{"compound": "tetragonal PbTiO3", "space_group": "P4mm", "system": "(100) surface", "method": "DFT (PBEsol)", "surface energy σ [J/m2]": 0.77}
{"compound": "Sn2Ge2O7", "space_group": "P-1", "method": "r2SCAN+rVV10", "shear elastic modulus [GPa]": 41, "E [GPa]": 106}
{"compound": "marcasite-type NiSe2", "space_group": "Pnnm, No. 58", "method": "DFT (PBEsol)", "E_form [eV per atom]": -0.30, "measured": "NiSe2 (Pa-3): formation enthalpy -115.5 kJ/mol (298.15 K, direct reaction calorimetry)"}
{"compound": "tetragonal CuHgAuSiS4", "space_group": "I-4, No. 82", "method": "r2SCAN meta-GGA", "magnetic moment per atom [μ_B/atom]": 0.00}
{"compound": "orthorhombic NaBa3Ti5Ta3O21", "space_group": "Cmc2_1, No. 36", "method": "r2SCAN meta-GGA", "bulk modulus [GPa]": 151}
{"compound": "trigonal CaMg2N2", "space_group": "P-3m1, No. 164", "method": "HSE06 hybrid DFT", "E_form [eV per atom]": -0.82}
{"compound": "MnP-type MoAs", "method": "r2SCAN meta-GGA", "shear elastic modulus [GPa]": 87, "E [GPa]": 224}
{"compound": "tetragonal Zr3GeO8(110) slab", "space_group": "I-42m, No. 121", "method": "r2SCAN meta-GGA", "surface energy σ [J/m2]": 1.59}
{"compound": "orthorhombic Ti2VO4", "space_group": "Fdd2, No. 43", "method": "Boltzmann equation in r2SCAN+U", "remark": "without scattering by spins", "r2SCAN+U Boltzmann-transport phonon thermal conductivity anisotropy factor (highest/lowest direction) at T = 300 K": 1.53, "lowest directional κL at 300 K (r2SCAN+U, phonon BTE) [W/(m·K)]": 8.41, "average κ_lat (r2SCAN+U, 300 K) [W/(m·K)]": 10.3}
{"compound": "orthorhombic TiSe5", "space_group": "Cmcm, No. 63", "method": "vdW-DF3-opt2", "E_form [eV per atom]": -0.59}
{"compound": "monoclinic K2W2O7", "space_group": "P2_1/c, No. 14", "method": "r2SCANh", "theoretical energy gap [eV]": 3.70}
{"compound": "tetragonal Mn2Fe3Pb", "space_group": "I4_1/amd, No. 141", "method": "r2SCAN meta-GGA", "middle principal plasma frequency normalised by the highest": 1, "solar absorptance of a flat surface [%]": 39, "daylight transmittance at a film thickness of 200 nm [%]": 0.00, "−ε1/ε2 at 555 nm": 0.22, "reflectance (555 nm) [%]": 53, "difference in %R between polarizations (λ = 555 nm) [points]": 7}
{"compound": "cubic Fe7InN2", "space_group": "Fm-3m, No. 225", "method": "r2SCAN meta-GGA", "E_form [eV per atom]": 0.00}
{"compound": "rhombohedral TaNb2C2(01-18) slab", "space_group": "R-3m, No. 166", "method": "r2SCAN meta-GGA", "surface energy σ [J/m2]": 2.39}
{"compound": "rhombohedral ZnSnBiSb", "space_group": "R3m, No. 160", "method": "r2SCAN+rVV10", "shear elastic modulus [GPa]": 18, "E [GPa]": 48}
{"compound": "AuGaSn", "space_group": "P4/nmm", "method": "r2SCAN meta-GGA", "E_form [eV per atom]": -0.11}
{"compound": "tetragonal Mg3Hg2Se5", "space_group": "I-4m2, No. 119", "method": "r2SCAN meta-GGA", "volumetric mass density [g/cm³]": 5.24, "decomposition energy (negative if stable) [meV atom⁻¹]": 13, "cohesive energy [eV per atom]": 2.84}
{"compound": "monoclinic Ag2ZnSiSe3S(001) slab", "space_group": "Cm, No. 8", "method": "r2SCAN meta-GGA", "remark": "may be polar", "surface energy σ [J/m2]": 1.01}
{"compound": "monoclinic In3GaN4", "space_group": "Cm, No. 8", "system": "temperature: 900, bands: hse06, doping: 19", "method": "Boltzmann transport with scattering in proportion to the density of states (r2SCAN's bands fitted to HSE06's, with spin-orbit coupling)", "thermoelectric power for 10¹⁹ electrons/cm³ at 900 K in the DOS scattering model [μV/K]": -112, "thermoelectric power for 10¹⁹ holes/cm³ at 900 K in the DOS scattering model [μV/K]": 410}
{"compound": "orthorhombic MgIn2GeN4", "space_group": "Pmn2_1, No. 31", "method": "G0W0 with the Wannier-Mott model (from r2SCAN)", "remark": "with the binding by the Wannier-Mott model", "theoretical optical band gap (G0W0-BSE) [eV]": 2.31, "lowest G₀W₀-BSE excitation energy at Q = 0 [eV]": 2.31}
{"compound": "AlSiP3", "space_group": "Pnma", "method": "r2SCAN meta-GGA", "atomic volume [Å^3/atom]": 17.8, "measured": "volume 17.61 Å³/atom (diffraction)"}
{"compound": "tetragonal Sc4CoZn3(103) slab", "space_group": "P4/mmm, No. 123", "method": "r2SCAN meta-GGA", "surface energy σ [J/m2]": 1.59}
{"compound": "trigonal LiMgAlF6", "space_group": "P321, No. 150", "method": "BSE on r2SCAN", "fluorine K-edge XANES linear dichroic signal [Mb]": 0.73, "redshift of the first fluorine K-edge peak from the conduction band onset by the Bethe-Salpeter equation [eV]": 0.7}
{"compound": "tetragonal BaSr8Ca4", "space_group": "I4/m, No. 87", "system": "wavelength: 633, thickness: 10", "method": "DFT (PBEsol)", "b*": 8, "metric chroma (C*)": 8, "solar absorptance of a flat surface [%]": 32, "daylight transmittance at a film thickness of 10 nm [%]": 57, "hyperbolic bandwidth [eV]": 0.00, "difference in %R between polarizations (λ = 633 nm) [points]": 2}
{"compound": "LiInS2", "space_group": "Pna21", "method": "DD-RSH-CAM with spin-orbit coupling", "theoretical Eg^dir − Eg (DD-RSH-CAM) [eV]": 0.00}
{"compound": "hexagonal Gd3CdAlS7", "space_group": "P6_3, No. 173", "method": "r2SCAN meta-GGA", "bulk modulus [GPa]": 59}
{"compound": "cristobalite-type BPO4", "space_group": "I-4", "method": "rev-vdW-DF2", "volumetric mass density [g/cm³]": 2.79, "decomposition energy (negative if stable) [meV atom⁻¹]": -172, "measured": "density 2.807 g/cm³ (tetragonal, X-ray density, hydrothermally grown)"}
{"compound": "tetragonal CdAs2", "space_group": "I4_122, No. 98", "system": "start: HSE06", "method": "G0W0@HSE06", "lowest direct HSE06+G0W0 bandgap [eV]": 1.50, "difference between the lowest direct and fundamental band gaps (E_dir − Eg) from G₀W₀ on top of HSE06 [eV]": 0.53}
{"compound": "orthorhombic Sr4N2Se", "space_group": "Pnma, No. 62", "system": "temperature: 300, grain: 20", "method": "Boltzmann equation in PET-MAD, on a structure that the potential relaxed and DFT didn't", "wave-like tunneling fraction of κL at 300 K from the Boltzmann transport equation with a machine learning potential [%]": 19.50, "Γ_4ph/Γ_total of heat-carrying modes (300 K, BTE, ML potential) [%]": 9.7, "Λ50 at 300 K (phonon BTE, MLIP) [nm]": 8.3, "κph(300 K) along a from Boltzmann transport with a machine-learned force field [W/(m·K)]": 1.35, "phononic thermal conductivity κph parallel to the crystallographic b axis at 300 K from the BTE with a machine learning potential (MLP) [W/(m·K)]": 3.00, "phonon thermal conductivity along the c axis at 300 K from the BTE with an ML potential [W/(m·K)]": 1.26}
{"compound": "orthorhombic As4Se3", "space_group": "Pnma, No. 62", "method": "HSE06 hybrid DFT", "theoretical direct gap Eg^dir [eV]": 2.11}
{"compound": "monoclinic Te2BrCl", "space_group": "C2/m, No. 12", "method": "r2SCAN+rVV10", "lattice thermal conductivity along the a axis at 300 K from the Boltzmann transport equation with r2SCAN [W/(m·K)]": 0.59, "lattice thermal conductivity along the b axis at 300 K (BTE, r2SCAN) [W/(m·K)]": 1.83, "c-axis phonon thermal conductivity κph at T = 300 K (Boltzmann transport equation, r²SCAN meta-GGA) [W/(m·K)]": 0.44, "cutoff MFP giving half of the total lattice thermal conductivity at 300 K by the BTE with the r2SCAN meta-GGA [nm]": 7.0, "directionally averaged lattice thermal conductivity κl at 300 K for a monoisotopic composition (Peierls–Boltzmann equation, r2SCAN) [W/(m·K)]": 0.98, "four-phonon contribution to the total scattering rate of heat-carrying phonons at 300 K (BTE, r2SCAN) [%]": 13.2}
{"compound": "tetragonal Y4TiN5(110) slab", "space_group": "I4/mmm, No. 139", "method": "r2SCAN meta-GGA", "work function Φ [eV]": 1.93}